At the WC level, Fe3N in P6322 (spins up-up-down-down) shows a net spin moment of 0.00 Bohr magnetons per atom. When Fe3N (P6322) is measured, the saturation moment per atom is 1.5 μB (spontaneous magnetisation).
According to GGA-PBEsol, Ca3Ga3Si2SbO14 in #150 (+3% isotropic strain within the (0001) plane) has a calculated band gap E_g of 3.35 eV.
At the GGA-PBEsol level, Cr5Te6Se2 in #12 shows a near-Fermi-level density of states (DOS, window half-width ≈ 0.4 eV) of 0.432 states/eV per atom, a spin polarization near the Fermi level of 69.36 % and a maximum site-projected spin moment of 2.771 Bohr magnetons.
At the HSEsol level, an ultrathin sheet of ordered GeS1.5Se0.5 (lattice parameters set to Sn2S3Se values) shows a calculated band gap E_g of 1.21 eV.